Within r²SCAN, K2Li2SnTe4 (potassium lithium tin telluride) (Fmm2) ((001)-plane biaxial strain: +2.4%) is found to have a static dielectric constant of 10.2.
Within MACE-MPA-0 (machine-learned potential), HfGeN2O (I4mm) is found to have a lowest optical phonon frequency at Γ (imaginary shown as negative) of 130.5 cm-1.
Y2CuLiC (P4/mmm) was studied in BEEF-vdW, where its density of states within about 0.4 eV of the Fermi energy equals 0.789 states/eV per atom.
Within OFR2, In5As3SO2 (Pmm2) (+1.6% uniaxial strain parallel to [100]) is found to have a calculated E_g of 0.00 eV.
Within r²SCAN, CaAlIn5 intermetallic (P4/mmm) is found to have a phonon resistivity ρ_ph perpendicular to c at T = 300 K of 15.57 μΩ cm, a c-axis electron-phonon resistivity at 300 K of 16.00 μΩ cm, an EPC constant λ of 0.632 and an electron mean free path at 300 K of 8.393 nm.
MoCrB2 (Amm2) was studied in HISS, where its volume per atom equals 9.1 Å³/atom.
In6P2As3Sb (P3m1) was studied in r²SCAN (remark: without LO-TO splitting), where its ω_max(Γ) equals 320 cm-1.
Within PET-OMAD-S (machine-learned potential), Ag2CuAsTe4 (I-4) ((110)-plane biaxial strain: -1%) is found to have a strain energy E_s of 1.336 meV/atom and a mean in-plane stress (negative in compression) of -0.735 GPa.
Within GFN1-xTB (tight binding), BN (P-6m2) (at 4.5 GPa) is found to have a volume per atom of 7.9 Å³/atom. Experiment gives BN (F-43m) at ambient pressure a volume of 5.91 Å³/atom (diffraction).
CdZn3SeTe3 (R3m) was studied in r²SCAN, where its m_h* (harmonic average over directions) equals 0.240 mₑ.
Within r²SCAN, LuSbO3 (R3m) is found to have an E_form of -2.58 eV/atom.
Li3AsO4 (I-42m) was studied in optB86b-vdW, where its E_form equals -2.06 eV/atom. Measurements on Li3AsO4 (Pmn21) find a formation enthalpy of -1702 kJ/mol (298 K, Barin's thermochemical tables).
Within GFN1-xTB (tight binding), InGa2P3 (I-4m2) (at 2 GPa) is found to have a lowest optical phonon frequency at Γ (imaginary shown as negative) of 64.06 cm-1.
Within PET-OMAD-S (machine-learned potential), Ti6InBi intermetallic (Pm-3) is found to have a B_0 of 107 GPa.
BaIrSiO6 (P312) (-1% uniaxial strain parallel to [11-20]) was studied in vdW-DF-C09, where its density of states within about 0.2 eV of the Fermi energy equals 0.664 states/eV per atom, its spin polarization near the Fermi level equals 28.61 % and its highest spin magnetic moment among all atomic sites equals 0.600 Bohr magnetons.
Within PET-MAD-S 1.6 (machine-learned potential), InGaBSb3 (Imm2) is found to have a Debye temperature Θ_D from the average sound velocity of 255.8 K.
HfGe (hafnium germanide) (Fm-3m) was studied in HSE12s+SOC, where its calculated E_g equals 0.00 eV. When HfGe (Pnma) is measured, the band gap is 0 eV (metallic, no gap).
Sc2InN3 (scandium indium nitride) (P-3m1) ((0001)-plane biaxial strain: -1.2%) was studied in HSE, where its calculated E_g equals 2.02 eV.
ScHOSe (P21/m) was studied in MACE-MPA-0+D3(BJ) (machine-learned potential), where its lowest optical phonon frequency at Γ (imaginary shown as negative) equals 98.49 cm-1.
HfTi3Zn4 (I4/mmm) was studied in DFT-LDA, where its density of states within about 0.4 eV of the Fermi energy equals 0.954 states/eV per atom.
Within HSE, Cd2HgZnS4 (cadmium mercury zinc sulfide) (R3m) (+2% uniaxial strain parallel to [1-100]) is found to have a calculated lowest direct band-gap energy E_dir of 1.522 eV, a strain energy E_s of 1.713 meV/atom and a uniaxial stress (+ tensile, − compressive) of 1.154 GPa.
InAl3As4 (indium aluminum arsenide) (P-43m) was studied in DD-RSH-CAM, where its calculated lowest direct band-gap energy E_dir equals 2.143 eV.
Co2Sn2Si (cobalt tin silicide) (P-3m1) was studied in MS2, where its density of states within about 0.2 eV of the Fermi energy equals 0.590 states/eV per atom.
Al4N3P (P-43m) (P = 4 GPa) was studied in revPBE0 (remark: doubtful), where its calculated lowest direct band-gap energy E_dir equals 1.405 eV.
Within BEEF-vdW, SrIn3 intermetallic (R-3m) (remark: doubtful: it relaxed to a cell whose proportions differ from the given one's by over 8%) is found to have an E_form of -0.25 eV/atom.
Within r2SCAN0, Ba4PIBr4 (Cm) (remark: doubtful: it includes the strain energy of another functional's geometry) is found to have a formation energy referenced to the C2/m phases of Ba4PI5 and Ba4PBr5 of 5.310 meV/atom.
Within PET-OMat-S (machine-learned potential), Hf3N (hafnium nitride) (P6_322) is found to have a lowest optical phonon frequency at Γ (imaginary shown as negative) of 84.61 cm-1.
ZrSiC2 (P6_3mc) was studied in GGA-PBEsol, where its crystallographic density D_x equals 4.508 g cm⁻³, its mean NN distance equals 1.951 Å, its a-axis lattice constant equals 3.354 Å and its ⟨d⟩ from the Zr site to its 4 NNs equals 2.135 Å.
Within DFT-LDA, Ga2Al3O8 (C2/m) is found to have a density of states within about 0.4 eV of the Fermi energy of 0.363 states/eV per atom.
SrCu2Sn2 (C2/m) was studied in r2SCAN-L, where its density of states within about 0.2 eV of the Fermi energy equals 0.404 states/eV per atom.
Ca2CdO3 (calcium cadmium oxide) (Immm) was studied in r2SCAN+D3(BJ)-ATM (remark: without LO-TO splitting), where its ω_max(Γ) equals 748 cm-1.
InAl3As3N (Pm) was studied in r2SCAN+SOC (remark: doubtful: it includes the strain energy of another functional's geometry), where its E_form equals -0.49 eV/atom.